Benchmark for Pb2HgCrO6 (P-1)

### Volume
| source | value | notes |
|---|---|---|
| PBE | 18.68 Å³/atom | calculated |
| r2SCAN | 16.82 Å³/atom | calculated |
| r²SCAN+rVV10 | 16.35 Å³/atom | calculated |
| experiment | 16.56 Å³/atom | 293 K, diffraction |